DFT-r2SCAN predicts that the RhCo2(10-10) surface [P-3m1] (8.9 Å film) has a magnetic moment per atom of 1.5 μB per atom.
MS2 gives the FeTeSe(100) surface [Pmn21] (5.6 Å film) (remark: doubtful: it includes the strain energy of another functional's geometry) a specific surface energy of 1.3 J m-2.
DFT-PBEsol predicts that a neutral missing Si atom (v_Si) in SrSiN2 [P21/c] (32-atom cell) has a net μ_spin per cell of 3.953 μ_B and a maximum site-projected spin moment of 0.508 μ_B.
DFT-r2SCAN gives a neutral missing N atom (v_N) (next to 6 Sc) in ordered Sc0.75Al0.25N [R-3m] (32-atom cell) an average outward movement of the atoms coordinating the defect site of 0.057 Å and a largest atomic shift in the host crystal of 0.061 Å.
HSE06@PBE gives a neutral missing N atom (v_N) (next to 1 Ge and 2 Si) in ordered Ge1.5Si1.5N4 [R3] (28-atom cell) a calculated largest energy gap near the Fermi level of 1.526 eV, a calculated HOMO-LUMO gap of 1.040 eV, a net μ_spin per cell of 1 μ_B and a maximum site-projected spin moment of 0.195 μ_B.
WC gives a two-dimensional crystal of Zr3SnS8 [P-3m1] (2 layers) (remark: doubtful) a vacuum work function of 6.5 eV.
DFT-PBE gives the molybdenum monophosphide(11-20) surface [P-6m2] (4.9 Å film) a ⟨dNN⟩ of 2.409 Å, a height difference between the highest and lowest nuclei in the film of 3.724 Å and a smallest interatomic separation of 2.351 Å.
HSE06@PBE predicts that ordered InTe0.5Se0.5 [Cm] has a calculated Eg (direct) of 0.860 eV.
DFT-PBE predicts that boron monoarsenide [P-6m2] has a calculated Eg of 0.5 eV. Experiment gives BAs (zincblende, F-43m) a band gap of 1.83 eV (single crystal, UV-Vis transmission).
DFT-HSE06 predicts that the ordered AlP0.5As0.5(11-20) surface [R3m] (5.9 Å film) has an ionization potential of 5.9 eV.
r2SCAN+rVV10 gives boron monophosphide [P63/mmc] a length of lattice vector a of 3.202 Å, a unit-cell edge length c of 7.333 Å, a mass density of 2.131 g/cm3, a ⟨dNN⟩ of 1.849 Å and a mean interlayer d-spacing of 3.666 Å. In experiments on BP (cubic, F-43m), the density is 2.9 g/cm³ (298 K).
HSE06@PBE gives dipotassium hexachloropalladate [Fm-3m] a calculated Eg (direct) of 2.364 eV.
HSE06@PBE gives a two-dimensional crystal of magnesium tetrahydroaluminate a calculated largest energy gap near the Fermi level of 6.003 eV and a calculated HOMO-LUMO gap of 6.003 eV.
DFT-PBEsol predicts that Mn3Sn [P63/mmc] has a maximum site-projected spin moment of 1.642 μ_B. As measured, it has an ordered moment of 3 μB (for Mn, by neutron diffraction).
DFT-PBE predicts that the InGaO3(0001) surface [R-3] (9.4 Å film) has a conduction band minimum below the vacuum level of 4.4 eV.
DFT-r2SCAN predicts that BaSi6N8 [Imm2] has a length of lattice vector a of 7.935 Å, a unit-cell parameter b of 9.354 Å and a unit-cell edge length c of 4.840 Å. Measurements on BaSi6N8 (Imm2) find a = 7.932, b = 9.344, c = 4.836 Å (powder X-ray diffraction, on the paper's own axes).
DFT-r2SCAN gives L12-ordered Fe3Pt a magnetic moment per atom of 2.3 μB per atom. When Fe3Pt (Pm-3m) is measured, the saturation moment per atom is 2.2 μB (Cu3Au (L1_2) type, ordered, extrapolated to 0 K, magnetization).
DFT-PBE gives trilithium vanadate [Pmn21] a length of lattice vector a of 6.349 Å, a unit-cell parameter b of 5.473 Å and a unit-cell edge length c of 5.003 Å. Experiment gives Li3VO4 (Pmn21) a = 6.336, b = 5.456, c = 4.96 Å (powder X-ray diffraction, on the paper's own axes).
HSEsol gives the (010) surface of In2ScAlN4 [Cm] (8.6 Å film) an ionization potential of 5.5 eV.
PBE+D3 gives the ZnAl(11-20) surface [R-3m] (7.2 Å film) (remark: doubtful: the k-mesh, or the interpolation on it, may be too coarse) a DOS near EF (about ±0.2 eV) of 0.411 states/eV per atom.
rev-vdW-DF2 gives a neutral missing I atom (v_I) in GeBrI [P3m1] (27-atom cell) (remark: doubtful: the moment doesn't fit the electron count, so bands are partly filled on this k-mesh) a calculated largest energy gap near the Fermi level of 1.078 eV and a calculated HOMO-LUMO gap of 0.000 eV.
DFT-r2SCAN predicts that ordered Sn0.25Si0.75C [P-43m] has a length of lattice vector a of 4.525 Å.
DFT-PBE predicts that ordered W0.5Mo0.5Se1.5Te0.5 [C2/m] (remark: doubtful: it includes the strain energy of another functional's geometry) has an E_form of -0.4 eV/atom.
DFT-r2SCAN predicts that Se substituting for F in H4PF [P63mc] (1 in 6) has a calculated largest energy gap near the Fermi level of 4.510 eV and a calculated HOMO-LUMO gap of 0.000 eV.